First-principles data

When Ga2PAs (P3m1) is calculated with PBE, the volume is 22.2 Å³/atom. We ran PET-OMat-S (machine-learned potential) on PdReS4 (Imma) and found that its bulk modulus is 38 GPa. When MoSSe (P-3m1) (-3% biaxial strain in the (0001) plane) is calculated with GFN1-xTB (tight binding) (remark: doubtful: it relaxed to a cell whose proportions differ from the given one's by over 8%; without LO-TO splitting), the top optical phonon is 382 cm-1. As measured, MoSSe (Janus 2H-type monolayer, P3m1) has a highest zone-centre phonon of 441 cm⁻¹ (monolayer, 298 K, Raman). When Pb2CGe (P3m1) is calculated with PBEsol, the density is 9.449 g/cm³, the mean distance to the nearest neighbour is 2.385 Å, the lattice constant a is 3.381 Å, the lattice constant c is 17.71 Å and the mean distance from the Pb site to its first shell of neighbours is 2.718 Å. We ran PET-OMat-S (machine-learned potential) on AuZn (P6_3/mmc) and found that its volume is 19.2 Å³/atom. In the lab, AuZn (Pm-3m) shows a volume of 15.48 Å³/atom (diffraction). When Ba2Mn3As2O2 (I-4m2) (-3% uniaxial strain along [110], other dimensions held) is calculated with HSE06, the theoretical band gap is 0.00 eV. We ran PBEsol on LiAuO (C2/c) (at 2.5 GPa) and found that its volume is 12.7 Å³/atom. We ran SCAN on HfTiO4 (P2_1) (remark: doubtful) and found that its hole mass (harmonic mean over directions) is 3.279 m_e. We ran GFN1-xTB (tight binding) on a sheet of ZrPtS2Se2 (-0.75% biaxial strain in its plane) (remark: doubtful: the cells may differ in a second way, such as a distortion that only some of them made, so their differences needn't come from the stated change) and found that its hole mass (harmonic mean over directions) is 0.768 m_e, its energy relative to the unstrained cell is 9.515 meV/atom and its mean in-plane stress, positive in tension is -0.511 N/m. We ran HSE06 on KScNb2O6 (P4/mmm) and found that its theoretical band gap is 0.00 eV. When Al3As2Sb (P3m1) is calculated with PBEsol, the bulk modulus is 64 GPa. When LiTi3Se6 (P-3m1) (on the lattice of LiTi3S6) is calculated with PBE+D3(BJ), the mean distance to the nearest neighbour is 2.475 Å and the mean distance from the Se site to its first shell of neighbours is 2.485 Å. When a nanosheet of In2TeSe is calculated with PBEsol+D3(BJ), the theoretical smallest direct gap is 1.158 eV. We ran PET-OMat-S (machine-learned potential) on wurtzite CdSe and found that its lowest optical phonon at the zone centre (negative if imaginary) is 37.00 cm⁻¹. When a sheet of ScSbSeTe2 (+4% biaxial strain in its plane) is calculated with GLLB-SC, the theoretical band gap is 1.88 eV. When Tm3CoAl5 (R-3) is calculated with PBE, the lattice constant a is 8.074 Å and the lattice constant c is 18.45 Å. When 6H-SiC (P63mc) (started as P63mc (form 2)) is calculated with PBE+D3(BJ), the energy of formation is -0.28 eV/atom. In experiments on it, the formation enthalpy is -65.2 kJ/mol (6H, 298 K). When LuGaAl2O6 (R3) (+1.2% biaxial strain in the (10-10) plane) is calculated with HSE06@PBE, the theoretical band gap is 5.40 eV. We ran r2SCAN on Cs2SnBr3I3 (R3m) (+1% biaxial strain in the (11-20) plane) and found that its mean electron mass is 0.33 m_e. We ran revPBE on FePtNi6 (Fm-3m) (+2% biaxial strain in the (111) plane) and found that its net moment is 0.90 μB/atom. When Mg2Zn3O5 (Cm) is calculated with MACE-MPA-0 (machine-learned potential) (remark: without LO-TO splitting), the top optical phonon is 548 cm-1. We ran MACE-MPA-0 (machine-learned potential) on Mn2SbCl (P3m1) (remark: doubtful: it relaxed to a cell whose proportions differ from the given one's by over 8%) and found that its volume is 25.3 Å³/atom. When ScZr2TaO8 (I-4) is calculated with HSE06, the theoretical smallest direct gap is 5.407 eV. We ran LAK on Heusler MnCo2Ga and found that its net moment is 1.32 μB/atom. Experimentally, it has a saturation moment per atom of 1.01 μB (cubic Heusler). We ran PBE on AuCuV2Se4 (P-6m2) (at 10 GPa) and found that its density of states within about 0.2 eV of the Fermi level is 0.406 states/eV per atom. We ran HSE06@PBE on Pb2AlTaO6 (P4/mmm) (-1% biaxial strain in the (001) plane) and found that its theoretical band gap is 3.08 eV. We ran LDA on Cd4Se3Te (P4/mmm) and found that its theoretical band gap is 0.00 eV. We ran r2SCAN on Pt5PdGe2Si (Amm2) (at 9 GPa) and found that its longest distance from Si to its first shell of neighbours is 2.536 Å and its change in volume is -3.869 %. When In3Ga2AlN6 (P3m1) is calculated with PBEsol, the lattice constant a is 3.334 Å, the lattice constant c is 16.52 Å, the density is 6.214 g/cm³, the mean distance to the nearest neighbour is 2.003 Å, the shortest distance from N to its first shell of neighbours is 1.883 Å and the longest distance from N to its first shell of neighbours is 2.169 Å. When a nanosheet of WAsBr (+0.5% biaxial strain in its plane) is calculated with r2SCAN, the energy relative to the unstrained cell is 0.520 meV/atom and the mean in-plane stress, positive in tension is 0.617 N/m. When NiPS3 (C2/m) is calculated with vdW-DF-cx (remark: not the ground state), the net moment is 0.26 μB/atom. We ran LDA on Mg3Cd5Se2Te6 (R3m) and found that its hole mass (harmonic mean over directions) is 0.254 m_e.